| Formula | Space group | Case | Method | Remark | Result | observed |
|---|---|---|---|---|---|---|
| GaAl$_{3}$N$_{4}$ (gallium aluminum nitride) | P3m1 | +2.4% uniaxial strain along [0001], other dimensions held | DD-r2SCANH | - | calculated bandgap 5.13 eV | GaAl3N4 (alloy, P63mc): band gap = 5.2 eV (film, doped, 295 K, photoluminescence) |
| CaZnHf$_{2}$O$_{6}$ (calcium zinc hafnium oxide) | Imm2 | - | r²SCAN | - | V/N 12.2 Å³ per atom | - |
| Sr$_{2}$BiI (strontium bismuth iodide) | R$\bar{3}$m | on the lattice of Ca2BiI | GW (G0W0@r2SCAN) | - | calculated E$_{g}$ (direct) 1.794 eV | - |
| Cu | Fm-3m | - | MS-PBEl | - | V/N 11.4 Å³ per atom | volume = 11.81 Å³/atom (diffraction) |
| W$_{2}$GaC (tungsten gallium carbide) | R3m | - | GGA-PBEsol | - | density of states within about 0.2 eV of the Fermi energy 0.615 states/eV per atom; average band velocity magnitude at E$_{F}$ 4.518 10⁵ m/s | - |
| PtPdSi$_{4}$ (platinum palladium silicide) | P4/mmm | at 10 GPa | HISS | - | minimum optical phonon frequency ω$_{min}$ at the Γ point (imaginary modes negative) 87.91 cm⁻¹ | - |
| ICl$_{3}$ | P$\bar{1}$ | - | HSE06+D3 | - | maximum first-shell I–neighbour separation r$_{max}$ 2.356 Å | - |
| Ta$_{3}$Sb (tantalum antimonide) | Pm$\bar{3}$m | - | rev-vdW-DF2 | doubtful | density of states within about 0.2 eV of the Fermi energy 0.304 states/eV per atom; average band velocity magnitude at E$_{F}$ 3.673 10⁵ m/s | - |
| 33R-SiC | R3m | +1.5% biaxial strain in the (0001) plane | r²SCAN | - | energy relative to the unstrained structure 8.745 meV/atom; average in-plane stress (tensile positive) 8.775 GPa | - |
| Ga$_{5}$AlP$_{3}$N$_{3}$ | P3m1 | - | GGA-PBEsol | - | c$_{44}$ 49.68 GPa; ν$_{VRH}$ 0.284; empirically estimated Vickers hardness 8.453 GPa; longitudinal sound speed in the polycrystalline material 6.390 km s⁻¹; polycrystalline transverse sound velocity 3.508 km s⁻¹; elastic Debye temperature θ$_{D}$ 466.7 K | - |
| AlBP$_{2}$ | R3m | at 2 GPa | GGA-PBEsol | without LO-TO splitting | top zone-centre optical mode 716 cm⁻¹ | - |
| CdHgZnSe3 | Pmm2 | on the lattice of CdHgZnS3 | HSE | - | calculated E$_{g}$ (direct) 1.363 eV | - |
| YCN$_{2}$F | Cmcm | - | r²SCAN | - | bulk modulus B 92 GPa | - |
| CsMg$_{2}$Cl$_{5}$ (cesium magnesium chloride) | C2 | - | GGA-PBEsol | - | CBM effective mass 0.44 m_e | - |
| SrRu$_{2}$O$_{6}$ (strontium ruthenium oxide) | P$\bar{3}$1m | +0.75% shear strain between [1-100] and [0001] | PET-OMAD-S (machine-learned potential) | - | energy relative to the unstrained structure 0.086 meV/atom; stress in shear 0.296 GPa | - |
| BaMgAl intermetallic | I4/mmm | -2% uniaxial strain along [110] | PET-OMAD-S (machine-learned potential) | - | V/N 30.5 Å³ per atom | - |